CsLi17Nb18O36 (space group P-3) | DFT-HSE06 | calculated E_g 0.76 eV
KTaWO6 (space group Cc) | DFT-HSE06 | calculated E_g 3.75 eV
Nb2Se3 (space group P21/m) | DFT-r2SCAN | calculated E_g 0.00 eV; vs lab value: band gap 0 eV (a metal, no gap)
Sr7BeTa32O88 (space group P1) | DFT-HSE06 | calculated E_g 5.05 eV
Ni3Co5Te16 (space group P2/m) | DFT-r2SCAN | calculated E_g 0.00 eV
ZrSn2O6 (space group P-31m) | DFT-HSE06 | calculated E_g 5.12 eV
KBa3Si5B7O24 (space group P3) | DFT-HSE06 | calculated E_g 5.79 eV
ordered Mg0.5Hg0.5Ge0.5Si0.5As0.5P1.5 (space group P1) | r2SCAN+rVV10 | calculated E_g 1.54 eV
CoP (space group Pbca) | DFT-r2SCAN | calculated E_g 0.00 eV
Ge3SbN3S3 (space group P6_3) | DFT-HSE06 | calculated E_g 3.29 eV
TbEr3Br6 (space group P2/m) | DFT-HSE06 (remark: 4f levels left out) | calculated E_g 1.25 eV
SiO2 (space group C2/m) | r2SCAN+rVV10 | calculated E_g 6.26 eV; vs lab value: SiO2 (hexagonal, P3121): band gap 8.9 eV (direct)
BaCdThTe4 (space group Ama2) | DFT-HSE06 | calculated E_g 2.16 eV
Ti4Ta2Ge3C4 (space group P-6m2) | DFT-r2SCAN | calculated E_g 0.00 eV
ordered In0.2Ga0.8As (space group P2_1) | G0W0 with spin-orbit coupling | calculated E_g 1.15 eV; vs lab value: In0.2Ga0.8As (alloy, F-43m): band gap 1.13 eV (film, 300 K, direct; epitaxial single crystal on (100) GaAs, n = 1e17-1e18 cm-3, electroreflectance)
Ta3Mo18Tc4S47 (space group P3) | DFT-HSE06 | calculated E_g 0.94 eV
NpB6O12 (space group C2/c) | DFT-HSE06 | calculated E_g 3.56 eV
Li3NbS4 (space group I4_1/amd) | DFT-HSE06 | calculated E_g 2.00 eV
KBeAs (space group P6_3/mmc) | DFT-HSE06 | calculated E_g 1.71 eV
Al2Se3 (space group Cc) | DFT-HSE06 | calculated E_g 3.05 eV; vs lab value: band gap 3.1 eV
Zr2SbO2 (space group I4/mmm) | DFT-r2SCAN | calculated E_g 0.00 eV
KNbN2 (space group P3_121) | DFT-HSE06 | calculated E_g 2.57 eV
Ba24AuIn16P31 (space group P1) | DFT-r2SCAN | calculated E_g 0.61 eV
Mg4Ti15ReN20 (space group P2/m) | DFT-r2SCAN | calculated E_g 0.00 eV